AuTa3O8 (space group P21/c)
functional: r2SCAN
bulk modulus: 98 GPa

RbCuZrSe₃ (rubidium copper zirconium selenide) (space group Cmcm)
functional: HSE06
calculated band gap E_g: 1.00 eV
measured: band gap 0.95 eV (diffuse reflectance)

ilmenite-type MgMnO₃
functional: r2SCAN
Wulff-averaged surface energy: 1.41 J m⁻²
Wulff area fraction of the main facet family: 45 %
flatness of the equilibrium crystal habit: 1.41
Wulff shape elongation: 1
equilibrium crystal shape (ECS) sphericity Ψ: 0.92
formation energy of a 5 nm nanoparticle: -2.344 eV atom⁻¹

orthorhombic YF3 (space group Pnma)
functional: r2SCAN0
calculated band gap E_g: 11.65 eV

magnesium chromate (space group Cmcm), substitutional manganese on the magnesium site (Mn_Mg)
functional: r2SCAN, against HSE06's band edges
depth of the donor charge transition level from the CBM: 1.75 eV
depth of the defect's deepest level from the nearer band edge: 1.75 eV

ordered Mg₀.₂₅Hg₀.₂₅Zn₀.₅Se (space group I4̄2m)
functional: r2SCAN+rVV10
calculated lowest direct bandgap: 1.45 eV

hafnium tritelluride (space group P2₁/m)
functional: r2SCAN+rVV10
total magnetic moment per atom: 0.00 μB per atom

Cd5Te4S (space group P3m1)
functional: r2SCAN+rVV10
mass per unit volume: 5.63 g/cm³
energy above the lowest-energy combination of other phases: 33 meV per atom
cohesive energy per atom: 2.51 eV atom⁻¹

ordered Ga₀.₈₇₅Al₀.₁₂₅As (space group F4̄3m)
functional: r2SCAN
electronic dielectric permittivity ε_el (r2SCAN meta-GGA): 10.97

Sc₈RuSi₇O₂₈ (space group Cm)
functional: r2SCAN0
V/N: 11.6 Å³ per atom

thiospinel NiRh₂S₄, (100) face
functional: RPBE
RPBE-calculated carbon adsorption energy ΔE_C*: 3.31 eV

BiMo6Se8 (space group R-3)
functional: r2SCAN
total magnetic moment per atom: 0.00 μB per atom